Calculated properties

LaLuScCu3 (space group I4/mmm); DFT-r2SCAN; density of states N(E) averaged over approximately EF ± 0.4 eV: 0.740 states/eV per atom
NbRu2In (space group Fm-3m), with the lattice vectors of HfRu2In; HISS (remark: doubtful); calculated band gap: 0.71 eV
Pb2GeSn (space group Pmm2); DFT-PBEsol; V/N: 34.8 Å3/atom
CaF2 (space group Fm-3m), optimized from an Immm cell; DFT-r2SCAN (remark: without LO-TO splitting); highest phonon wavenumber at q = 0 (without LO–TO splitting): 331 cm⁻¹; vs expt.: highest zone-centre phonon = 323 cm⁻¹ (fluorite, single crystal, 300 K, Raman spectroscopy)
Sn2Te2S (space group C2/m); vdW-DF2; V/N: 33.5 Å3/atom
ScNb2Pt6Ni3 (space group C2/m); DFT-r2SCAN; average distance from Sc to its 12 nearest neighbors: 2.763 Å; average distance from Nb to its 12 nearest neighbors: 2.736 Å
Rb2PdF6 (space group P-3m1), at 5 GPa; r2SCAN+D3(BJ) (remark: without LO-TO splitting); highest phonon wavenumber at q = 0 (without LO–TO splitting): 610 cm⁻¹
PbGe8Si3 (space group P3m1), +2.25% shear strain between [1-100] and [11-20]; DFT-r2SCAN; softest optical mode frequency at q = 0 (negative if unstable): 33.47 cm⁻¹
cubic CaHfF6; DFT-r2SCAN; softest optical mode frequency at q = 0 (negative if unstable): 18.08 cm⁻¹
GaB3As2BiSb (space group Cm); DFT-r2SCAN; density of states N(E) averaged over approximately EF ± 0.2 eV: 0.057 states/eV per atom
RbCdBiI6 (space group P312), at 3 GPa; DD-PBE0; calculated band gap: 3.81 eV
Mg3S2Se (space group R3m); SevenNet-0 (machine-learned potential); softest optical mode frequency at q = 0 (negative if unstable): 62.21 cm⁻¹